Calculated properties

| formula | symmetry | system | measured | functional | remark | computed energy gap [eV] |
|---|---|---|---|---|---|---|
| VB3 | R-3m | - | - | vdW-DF3-opt1 | - | 0.0 |
| CdCN₂ | R-3m | -1% biaxial strain in the (0001) plane | - | hybrid DFT (HSE06) | - | 3.6 |
| SnScAg₂ | P4/mmm | - | - | DFT (LDA) | - | 0.0 |
| HfCdN₂ | R-3m | -1.6% biaxial strain in the (0001) plane | - | HSE12 | - | 3.2 |
| HfS₃ | P2₁/m | -1.5% uniaxial strain along [010] | unstrained HfS3 (ZrSe3 type, P21/m): optical gap = 1.95 eV (diffuse reflectance spectroscopy) | DD-PBE0 | - | 1.7 |
| Ga3SbNAs3 | Pmm2 | on the lattice of Ga3AlNAs3 | - | HISS | - | 0.0 |
| InLiCs₂I₄ | P2/m | - | - | hybrid DFT (HSE06) | - | 3.3 |
| TeP2O6F2 | P-3 | - | - | HSE06+D3 | - | 5.1 |
| Ca2PdZn3 | R-3m | - | - | hybrid DFT (HSE06) | - | 0.0 |
| Zn₃CaO₄ | P-4m2 | - | - | DFT (LDA) | - | 1.2 |
| NaSbTe2 | R-3m | - | NaSbTe2 (alloy, Fm-3m): band gap = 0.47 eV | DFT-PBEsol | - | 0.7 |
| Sn₂Fe₉Si | Immm | - | - | DFT (LDA) | - | 0.0 |
| SnTi₂O₆ | P-31m | - | - | M08-SO | - | 6.8 |
| Zr6PtAg | Pm-3 | - | - | TM | - | 0.0 |
| GaInAg₂Se₂Te₂ | C2 | - | - | DFT (LDA) | doubtful: the gap is so narrow that the bands may be crossed or inverted | 0.1 |
| YNa₂SbTe₄ | P2/m | - | - | evGW0@r2SCAN | - | 1.6 |
| In₂Zn₂MgSe₆ | P1 | +1% biaxial strain in the (100) plane | - | revPBE0 | - | 2.7 |
| Ag₂Li₆B | Fm-3m | - | - | hybrid DFT (HSE06) | - | 0.0 |
| α-quartz SiO₂ | - | - | band gap = 9.0 eV (quartz, approximate) | DD-RSH-CAM | - | 10.9 |
| Hf2TiS4Se2 | Cm | - | - | DD-r2SCANH+SOC | - | 1.0 |
| ZnCd₂BeTe₄ | R3m | +3% biaxial strain in the (0001) plane, other dimensions held | - | rSCAN | - | 1.3 |
| NbZnLaSrO₆ | P1 | on the lattice of BaLaZnNbO6 | - | RS-DDH | - | 5.4 |
| Al₅As₃Se₃ | Pmm2 | - | - | HSE12s+SOC | - | 2.0 |
| VW2S4 | C2/m | - | - | hybrid DFT (HSE06) | - | 0.0 |
| BiMoN3 | Cmcm | - | - | hybrid DFT (HSE06) | - | 0.9 |
| Zn₂SnMgTe₄ | C2/m | on the lattice of CdSnZn2Te4 | - | r2SCAN+SOC | - | 0.0 |
| B₄PAsSb₂ | I-42m | -1.5% biaxial strain in the (001) plane | - | HSE12 | - | 1.4 |
| Ba₃OS₂ | P-3m1 | +2.4% uniaxial strain along [1-100], other dimensions held | - | hybrid DFT (HSE06) | - | 3.1 |
| AlScBa | P4/nmm | - | - | HISS | - | 0.0 |
| V3Se | Pm-3n | - | - | PBEsol+DMFT | - | 0.0 |
| Rb2TaSBr5 | I4mm | on the lattice of Cs2TaSBr5 | - | DD-r2SCANH | - | 4.2 |
| GaHg₂CuSe₄ | I-4 | +2.25% shear strain between [110] and [001] | - | DFT (r2SCAN) | - | 0.0 |